DFT results

PET-OMAD-S (machine-learned potential) gives cubic Te (Pm-3m, #221) (R-3m before relaxation) (remark: doubtful: it includes the strain energy of another functional's geometry) a relative total energy (C2/m phase taken as zero) of 0.41 meV/atom.
DFT-PBE gives orthorhombic Ba3Bi2Sr (Immm, #71) (-0.75% isotropic strain within the (010) plane) an a-axis lattice constant of 5.276 Å, a lattice parameter b of 5.386 Å, a c-axis length of 18.86 Å, a ρ_calc of 5.684 g/cm3, an average nearest-neighbor distance of 3.601 Å and a minimum first-shell coordination distance d_min of Ba of 3.574 Å.
DFT-r2SCAN predicts that monoclinic CNbSiSn (Cm, #8) (remark: doubtful: it includes the strain energy of another functional's geometry) has a ΔEf of 0.4 eV/atom.
Experimentally, unstrained AlAs (F-43m) has a band gap of 2.16 eV. HSE06@PBE predicts that zinc-blende AlAs (F-43m, #216) (-4.5% isotropic strain within the (110) plane) has a theoretical band gap of 1.2 eV.
rev-vdW-DF2 predicts that In2Al2N3Sb (P3m1) has a mean atomic volume of 17 A^3/atom.
PET-OMat-S (machine-learned potential) predicts that tetragonal F2Fe2OS2Sr2 (I4/mmm, #139) (+2% strain along [100], no Poisson relaxation) has a total energy per atom referenced to zero strain of 2.912 meV/atom and a σ (uniaxial, tension positive) of 2.613 GPa.
PBE+D3(BJ) predicts that Zn2InAl3O8 (R-3m) has a hole effective mass (harmonic mean over directions) of 1.765 m0.
DFT (LDA) predicts that monoclinic HfO6Pb2Sn (C2/m, #12) has a lowest optical-branch frequency at the BZ center (negative for an imaginary mode) of -32.41 cm⁻¹.
LAK predicts that a sheet of Hf4ZrS10 (+3% uniaxial strain in its plane, at right angles to a shortest lattice vector) has an electron affinity χ of 5.1 eV.
PET-OMAD-S (machine-learned potential) gives orthorhombic CN2Ti2V (Imm2, #44) a ΔEf of -1.4 eV/atom.
DFT (LDA) predicts that tetragonal FeMn3Ni12 (P4/mmm, #123) (under biaxial strain of +4.5% in the (001) plane, other dimensions fixed) has a magnetic moment per atom of 1.1 μB per atom.
DFT-PBE predicts that tetragonal CNNbZr (P4/mmm, #123) (+3.6% isotropic strain within the (001) plane) has a theoretical band gap of 0.0 eV.